First-principles data

ZnSiO3 (Amm2) / GW (G0W0 from HSE06) / calculated minimum direct band gap: 6.212 eV
tetragonal Mg2AgAlTe4 (I-42m), -1.5% (100) biaxial strain / evGW@r2SCAN / calculated minimum direct band gap: 3.313 eV
cubic Cs2SiF6 (Fm-3m), +2% biaxial (111) strain at constant perpendicular cell length / HSE / calculated minimum direct band gap: 8.873 eV / E_strain: 1.751 meV atom⁻¹ / avg. in-plane stress (+ = tension): 0.652 GPa
Mg3HgZn4Te8 (P3m1) / HSE / calculated minimum direct band gap: 1.450 eV / orientationally averaged effective hole mass (harmonic average): 0.327 m_0
monoclinic Rb2PdHg2Cl8 (C2/m) / HSE / calculated minimum direct band gap: 3.527 eV / orientationally averaged effective hole mass (harmonic average): 3.388 m_0
triclinic C14H12O8S4 (P-1), at 4.5 gigapascals / r2SCAN+D3(BJ) / calculated minimum direct band gap: 0.963 eV
3R-CuAlO2, under uniaxial strain of -2% in the [0001] direction / HSE / calculated minimum direct band gap: 4.029 eV / orientationally averaged effective hole mass (harmonic average): 2.816 m_0 / E_strain: 7.474 meV atom⁻¹ / σ_uniaxial (tensile > 0): -11.47 GPa [observed: unstrained CuAlO2 (delafossite 3R, R-3m): hole mass = 0.6 m_e (single crystal, in the basal plane, 300 K, ARPES)]
Cd2GeSiN4 (I-42m), +3% biaxial strain in the (001) plane / HSE / calculated minimum direct band gap: 1.676 eV
RbF (R3m) / HISS / calculated minimum direct band gap: 8.485 eV [observed: RbF (Fm-3m): band gap = 10.0 eV (approximate value)]
monoclinic CuAsO4 (C2/m) / rev-vdW-DF2 / calculated minimum direct band gap: 0.928 eV
trigonal SnHf2S2Se4 (P3m1) / HSE / calculated minimum direct band gap: 2.109 eV
orthorhombic Ga6AlPSb6 (Imm2) / LDA (remark: doubtful: the gap is so narrow that the bands may be crossed or inverted) / calculated minimum direct band gap: 0.067 eV
monoclinic Mg2Si2SbPAs2 (C2) / AM05 / calculated minimum direct band gap: 0.929 eV
Ba2TlPCl2 (P-6m2), +4.5% biaxial strain in the (0001) plane, other dimensions held / r²SCAN / calculated minimum direct band gap: 0.669 eV
Ga3Y4BN8 (P3m1) / GGA-PBEsol / calculated minimum direct band gap: 0.868 eV
triclinic C16H11IO (P1) / r2SCAN+D3(BJ) / calculated minimum direct band gap: 2.258 eV
cubic BaSrAgBi (F-43m), +2% biaxial (111) strain at constant perpendicular cell length / GGA-PBEsol (remark: doubtful: the gap is so narrow that the bands may be crossed or inverted) / calculated minimum direct band gap: 0.394 eV
tetragonal BaCu2O2 (I4_1/amd) / GGA-PBEsol / calculated minimum direct band gap: 1.264 eV
triclinic BaAg2SnTeS2Se (P1) / optB88-vdW / calculated minimum direct band gap: 0.624 eV
monoclinic RbSbF4 (C2), cell parameters taken from CsSbF4 / HSE / calculated minimum direct band gap: 5.799 eV
Pb4CdS5 (R-3m) / HSE / calculated minimum direct band gap: 1.081 eV
wurtz-stannite AgCd2GaS4, uniaxial [001] strain of -3.6%, laterally clamped / HSE / calculated minimum direct band gap: 2.407 eV [observed: unstrained AgCd2GaS4 (orthorhombic, Pmn21): optical gap = 2.15 eV (300 K)]
trigonal CsCaSbCl6 (P312), +1% (0001) biaxial strain / HSE / calculated minimum direct band gap: 4.454 eV / 50th-percentile optical transition energy: 9.102 eV / E_strain: 0.542 meV atom⁻¹ / avg. in-plane stress (+ = tension): 0.274 GPa
hexagonal BTe3O3F15 (P6_3/m), -3% (0001) biaxial strain / r2SCAN+D3(BJ) / calculated minimum direct band gap: 5.062 eV